formula, symmetry, case, measured, functional, remark, result
Co1 Ni1 O7 P2, "C2, no. 5", -, -, r2SCAN+U and HSE06, signs depend on the cell's orientation, piezo constant e34 -0.24 C/m²; piezo constant e36 -0.50 C/m²
Ba3 O1 Si1, "Imma, no. 74", -, -, r2SCAN+rVV10, has imaginary modes; without LO-TO splitting, maximum zone-center phonon frequency (no LO-TO splitting) 318 cm⁻¹
Al8 Pd1 Sc2, "P4/mmm, no. 123", -, -, r2SCAN, -, energy of the highest-frequency phonon mode 48 meV
Mg3 Se4 Zn1, "P4̄3m, no. 215", CB electrons, -, HSE06 + spin-orbit coupling, -, maximum power factor divided by relaxation time at 300 K 1.8 ×10¹⁰ W/(m K² s); maximum power factor divided by relaxation time at 600 K 4.9 ×10¹⁰ W/(m K² s); maximum power factor divided by relaxation time at 900 K 8.7 ×10¹⁰ W/(m K² s)
F6 Sc1 W1, "R3̄, no. 148", -, -, r2SCAN+U, -, average on-site harmonic force constant for scandium 315 N/m; average on-site harmonic force constant for tungsten 454 N/m; average on-site harmonic force constant for fluorine 127 N/m
Ag1 Al3 Sr2, "Cm, no. 8", -, -, r2SCAN, -, Tc with μ* = 0.10 2.2 K; Tc with μ* = 0.16 0.76 K
Co1 Mn2 O4, "I4₁/amd, no. 141", -, -, r2SCAN+U, -, minimum Mn–O interatomic distance 1.93 angstrom; minimum Co–O interatomic distance 1.98 angstrom
Ag2 F4 Pd1, "I4/mmm, no. 139", -, -, r2SCAN, -, α_e 3.16; stabilisation energy of the electron polaron 87 meV; electron effective mass including polaronic renormalisation 1.3 mₑ; dimensionless Fröhlich hole–phonon coupling constant 5.85; ⟨ħω_LO⟩ 26 meV
monoclinic LiErO₂, -, -, -, r2SCAN, -, isochoric specific heat capacity (298 K) 0.382 J g⁻¹ K⁻¹
rhombohedral BiFeO3, R3c, -, "bulk modulus = 100 GPa (powder, synchrotron XRD in a diamond anvil cell at room temperature)", r2SCAN+U, -, dν/dP of the highest-wavenumber mode 5.4 cm-1/GPa; mode Grüneisen parameter of the highest-frequency phonon 0.89; minimum mode Grüneisen parameter γ_min (ω ≥ 50 cm-1) -0.73; bulk modulus (K) 107 GPa
CdPtF6, R-3, -, -, r2SCAN, -, average on-site harmonic force constant for cadmium 154 N/m; average on-site harmonic force constant for platinum 850 N/m; average on-site harmonic force constant for fluorine 157 N/m
Al1 P1 S1 Zn1, "R3m, no. 160", -, -, r2SCAN, signs depend on the cell's orientation, piezo constant e15 0.01 C/m²; piezo constant e22 -0.01 C/m²; piezo constant e31 0.07 C/m²; piezo constant e33 0.22 C/m²